First-principles data

Calculations on Co3PdTe8 [C2/m] with MACE-MPA-0 (machine-learned potential) yield a formation enthalpy of -0.3 eV per atom. Calculations on Tl4MnSnF12 [R-3m] (at 6 GPa) with r2SCAN yield a maximum spin magnetic moment on a single atom of 2.730 μ_B. Calculations on Ti2Ni2In [P4/mbm] with r2SCAN yield a formation enthalpy of -0.4 eV per atom. Calculations on Ba2Ru3O8 [C2/m] (-1.2% equibiaxial strain in (001)) with MACE-MPA-0 (machine-learned potential) yield a cell volume per atom of 15 A^3/atom. Calculations on WTiS2Se2 [P-6m2] with optB88-vdW yield a theoretical energy gap of 0.0 eV. Calculations on MgSiB4 [Cmmm] with PBEsol yield a cell volume per atom of 9 A^3/atom. Calculations on YCuZnAl2 [I4mm] with WC yield a D(E) averaged from about 0.2 eV below to about 0.2 eV above EF of 0.395 states/eV per atom. With mBEEF, we obtain for Nb5Mn4Ru [P4/mmm] a D(E) averaged from about 0.2 eV below to about 0.2 eV above EF of 0.422 states/eV per atom. Measurements on HZn2PO5 (P-1) find a volume of 10.82 Å³/atom (diffraction). Calculations on HZn2PO5 [P-1] with PBEsol yield a cell volume per atom of 11 A^3/atom. Calculations on Ga2F3 [C2/m] with PBEsol yield a median photon energy hν for optical transitions of 5.029 eV. Calculations on NaBiW2Se8 [C2/m] with PBEsol yield a formation enthalpy of -0.2 eV per atom. Calculations on Ge7Si2C [R3m] (at 6 GPa) with HSE06 yield a theoretical energy gap of 0.0 eV. With r²SCAN+rVV10, we obtain for CoCl2 [P-3m1] a magnetic moment per atom of 1.0 μB/atom. Experimentally, Fe3Sn2 (R-3m) has a net moment of 1.26 μB/atom (roughly, at 5 K, by magnetometry, on a single crystal). Calculations on Fe3Sn2 [R-3m] (at 1.5 GPa) with mBEEF yield a magnetic moment per atom of 1.3 μB/atom. With r2SCAN, we obtain for ordered Sr2.5Ca0.5Al2 [P4/mmm] a cell volume per atom of 34 A^3/atom. Calculations on Cu5Co2Ni5 [C2/m] with r2SCAN yield a D(E) averaged from about 0.4 eV below to about 0.4 eV above EF of 0.838 states/eV per atom, a spin polarisation in the vicinity of the Fermi level of -60.52 % and a maximum spin magnetic moment on a single atom of 2.041 μ_B. With r²SCAN0, we obtain for Al2B6N5P3 [P3m1] (uniaxial strain ∥ [1-100]: +1%) a theoretical energy gap of 1.8 eV. With PBEsol, we obtain for LaAgSeSO8 [P3m1] (-2.4% equibiaxial strain in (0001)) a theoretical energy gap of 2.5 eV. With HSE06+D3(BJ), we obtain for selenium disulphide [P-3m1] (remark: doubtful: it includes the strain energy of another functional's geometry) a relative energy E_rel (reference: R-3m structure) of -5.09 meV atom⁻¹. Experiment gives unstrained NiPt (disordered, Fm-3m) a saturation moment per atom of 0.25 μB (disordered, vibrating sample magnetometer). With PBEsol+SOC, we obtain for NiPt [Amm2] (uniaxial strain ∥ [001]: +1%) a magnetic moment per atom of 0.5 μB/atom. Calculations on LaCdPSe [R-3m] (in the unit cell of LaCdPS) with HSE06 yield a theoretical energy gap of 1.0 eV. With r2SCAN, we obtain for SrCaPtCuAl4 [C2] (C2 order) a D(E) averaged from about 0.4 eV below to about 0.4 eV above EF of 0.395 states/eV per atom and a ΔE relative to the Amm2 configuration of 2.577 meV atom⁻¹. Calculations on Al7PSb6 [I-4m2] with PBEsol yield a lowest zone-center optical phonon frequency (negative if imaginary) of 40.24 cm-1. With HISS, we obtain for WMo2Te6 [C2/m] (under biaxial strain of +2.4% in the (001) plane, other dimensions fixed) a theoretical energy gap of 0.0 eV.